First-principles data

When tetragonal TaMnNiRh (space group I-4m2) (uniaxially strained by +0.75% along [001]) is calculated with r2SCAN, the net moment is 0.00 μB/atom. When trigonal PdNi2 (space group P-3m1) is calculated with WC, the net moment is 0.55 μB/atom. We ran r2SCAN on orthorhombic FePt5 (space group Cmmm) (↑↓↑↓ spin stacking of (001) planes) and found that its net moment is 0.00 μB/atom. We ran HSE06 on trigonal AcRuCoO6 (space group P312) and found that its net moment is 0.22 μB/atom. When InMnGaCl6 (space group P312) (spins alternating (10-11) planes) is calculated with r2SCAN, the net moment is 0.00 μB/atom. We ran r2SCAN on orthorhombic SrCoNiP2 (space group F222) (I-4m2 site ordering) and found that its net moment is 0.31 μB/atom. When orthorhombic FePtNi14 (space group Amm2) ((100)-plane biaxial strain: -2.25%) is calculated with PBEsol, the net moment is 0.70 μB/atom. When monoclinic MoBr4 (space group C2/m) (uniaxially strained by +1.6% along [001]) is calculated with r2SCAN, the net moment is 0.20 μB/atom. We ran rSCAN on tetragonal MgRhCo2C (space group P4/mmm) and found that its net moment is 0.41 μB/atom. When tetragonal HfTaCoSi2 (space group I-4m2) is calculated with MS0, the net moment is 0.37 μB/atom. We ran PBEsol on tetragonal CoPt4 (space group I4/mmm) (↑↓↑↓ spin stacking of (001) planes) and found that its net moment is 0.00 μB/atom. We ran BEEF-vdW on LaMnGe (space group P4/nmm) (-1% uniaxial strain along [001]) and found that its net moment is 0.62 μB/atom. We ran mBEEF on cubic PuAl3 (space group Pm-3m) ((001)-plane biaxial strain: +4.5%) and found that its net moment is 0.00 μB/atom. We ran r2SCAN on FeGe2SeTe2 (space group Immm) (remark: not the ground state) and found that its net moment is 0.66 μB/atom. When Ti2TaV3C4 (space group P-3m1) (at 4 GPa) is calculated with r2SCAN, the net moment is 0.24 μB/atom. When rhombohedral Co4NiCu3 (space group R-3m) is calculated with MS1, the net moment is 0.92 μB/atom. When Na2VS2F (space group C2/m) (at 4 GPa) is calculated with HSE06, the net moment is 0.00 μB/atom. We ran TASK on trigonal Fe3Al2Si (space group P-3m1) (remark: doubtful) and found that its net moment is 0.19 μB/atom. We ran HSE06 on Sr3MnBi2O9 (space group P-3m1) and found that its net moment is 0.22 μB/atom. We ran PBEsol on orthorhombic FePt3 (space group Cmcm) (using the FeIr3 cell parameters) and found that its net moment is 0.00 μB/atom. When unstrained FePt3 (disordered fcc, Fm-3m) is measured, the saturation moment per atom is 1 μB (disordered by cold working, low temperature). When monoclinic Co3Ag2Cu2 (space group Cm) (P = 10 GPa) is calculated with MVS, the net moment is 0.77 μB/atom. When tetragonal ScPd2Ni (space group P4/mmm) (↑↓↑↓ spin stacking of (100) planes) is calculated with PBEsol, the net moment is 0.00 μB/atom. We ran r2SCAN on monoclinic TaNbVWTe8 (space group Cm) ((100)-plane biaxial strain: +4.5%) and found that its net moment is 0.19 μB/atom. We ran PBEsol+U+SOC on Li2UTe3 (space group C2/m) and found that its net moment is 0.27 μB/atom. We ran HSE06 on tetragonal NaPrRuH6 (space group P4/nmm) and found that its net moment is 0.22 μB/atom. When triclinic MnC18N5H16O4 (space group P-1) (uniaxially strained by +4.5% along [001]) is calculated with LDA+U, the net moment is 0.09 μB/atom. We ran GAM on trigonal Ti4TaCrB4 (space group P3m1) (using the Ti4TaCrC4 cell parameters) and found that its net moment is 0.15 μB/atom. When tetragonal Mn5Fe2Pd7 (space group P4/mmm) is calculated with PBEsol (remark: not the ground state), the net moment is 2.03 μB/atom. When Ruddlesden-Popper Sr2FeO4 (up-down-up-down spin configuration) is calculated with HSE06, the net moment is 0.00 μB/atom. We ran WC on tetragonal MnAu4Mg3 (space group I4/mmm) and found that its net moment is 0.50 μB/atom. We ran mTASK on ilmenite NiTiO3 (space group R-3) (R-3 site ordering, fraction of unlike pairs = 25%) and found that its net moment is 0.40 μB/atom. Experimentally, NiTiO3 (R-3) has a saturation moment per atom of 0.446 μB (in a saturating field, 1.5 K, pulsed-field magnetisation). When tetragonal Mn3P (space group I-4) is calculated with BEEF-vdW (remark: doubtful), the net moment is 0.23 μB/atom.